Simulation summary

GFN1-xTB (tight binding) gives anatase TiO2 (I41/amd) a shear modulus (VRH average) of 41.51 GPa, a polycrystalline Young's modulus (Hill) of 112.2 GPa, a relative energy vs. the C2/c polymorph of -7.07 meV atom⁻¹, a ν (Hill average) of 0.352 and a speed of sound (longitudinal, polycrystalline) of 6.462 km/s. Measurements on TiO2 (P42/mnm) find a Poisson's ratio of 0.276 (Hill average of measured elastic constants). Measurements on TiO2 (phase not stated) find a Young's modulus of 280 GPa (typical, dense ceramic) and a longitudinal speed of sound of 9.26 km/s (298 K). Measurements on TiO2 (rutile, P42/mnm) find a shear modulus of 113.1 GPa.
GGA-PBE predicts that HgZnSiTe$_{4}$ (I$\bar{4}$, no. 82) has a shear modulus (VRH average) of 14.02 GPa, a polycrystalline Young's modulus (Hill) of 35.35 GPa, an elastic stiffness coefficient c$_{11}$ of 39.29 GPa, an elastic stiffness coefficient c$_{12}$ of 12.76 GPa and an elastic stiffness coefficient c$_{13}$ of 20.70 GPa.